First-principles data

Within PBE, a (1 0 0)-oriented AlSc5N6 surface (C2/m) (19.9 Å film) is found to have an ionization energy of 3.37 eV. Within LAK, a (1 1 1)-oriented antifluorite K2S surface (8.6 Å film) is found to have an ionization energy of 3.41 eV. Within PBEsol, a (110)-oriented film of InSb (about 9 Å thick) is found to have an ionization energy of 4.55 eV. A zinc-on-magnesium substitution (Zn_Mg) in a sheet of MgI2 (1 in 12) was studied in PBEsol, where its ionization energy equals 6.38 eV. Within HSE06@PBE, a (0001)-oriented β-Ge3N4 surface (P63/m) (4.6 Å film) is found to have an ionization energy of 6.92 eV. A 2D slab of ordered HfS1.5Se0.5 (Cm) (1 layer) was studied in PBE+D3(BJ), where its ionization energy equals 5.97 eV. Within PBE+D3, a (0 0 1)-oriented Ruddlesden-Popper PbBa2O4 surface (6.6 Å film) is found to have an ionization energy of 3.77 eV. a (0 1 0)-oriented AlGaInP3 surface (Cm) (7.9 Å film) was studied in WC, where its ionization energy equals 5.42 eV. Within PBE, a (1 1 0)-oriented ordered Mg0.6Zn0.4O surface (I4/mmm) (4.2 Å film) is found to have an ionization energy of 4.97 eV. A 2D slab of WSSe (P-3m1) (4 layers) was studied in PBE0@PBE, where its ionization energy equals 5.06 eV. Within PBE, a (11-20)-oriented ordered PbS0.5Se0.5 surface (R-3m) (8.6 Å film) is found to have an ionization energy of 4.69 eV. A sheet of SnSSe was studied in HSE06 (remark: doubtful), where its ionization energy equals 6.62 eV. a (1 1 0)-oriented chalcopyrite MgSiN2 surface (4.9 Å film) was studied in HSE06@PBE, where its ionization energy equals 5.93 eV. a (0 1 0)-oriented Bi3SbSe3Te3 surface (Cm) (4.2 Å film) was studied in PBEsol, where its ionization energy equals 4.88 eV. Within PBE, a (11-20)-oriented CuPt-ordered GaP0.5As0.5 surface (R3m) (6.0 Å film) is found to have an ionization energy of 5.20 eV. Within r2SCAN, a 2D slab of InBi2SbTe6 (remark: doubtful) is found to have an ionization energy of 5.53 eV. Within LDA, a 2D slab of ordered SnS0.75Se0.25 (Pm) (1 layer) (remark: doubtful) is found to have an ionization energy of 4.61 eV. Within LDA, a (11-20)-oriented AlGaAsSb surface (P3m1) (6.3 Å film) is found to have an ionization energy of 5.27 eV. The (0001) surface of InGaO3 (R-3) (9.4 Å film) was studied in PBE+D3(BJ), where its ionization energy equals 6.47 eV. Within PBE, the (010) surface of GaAlAs2 (Cm) (6.0 Å film) is found to have an ionization energy of 5.08 eV. Within PBEsol+D3(BJ), a (0 1 0)-oriented Si2N2O surface (Cmc21) (11.0 Å film) is found to have an ionization energy of 6.59 eV. A 2D slab of Ga6Te3SeS2 was studied in LDA (remark: doubtful), where its ionization energy equals 5.67 eV. Experimentally, WS2 (R3m) has an ionisation energy of 5.74 eV (film, 1 layer). Within PBE, a 2D slab of rhombohedral WS2 (4 layers) (remark: doubtful) is found to have an ionization energy of 4.92 eV. a (0 0 1)-oriented ZnAs surface (Pbca) (11.5 Å film) was studied in HSE06@PBE, where its ionization energy equals 5.14 eV.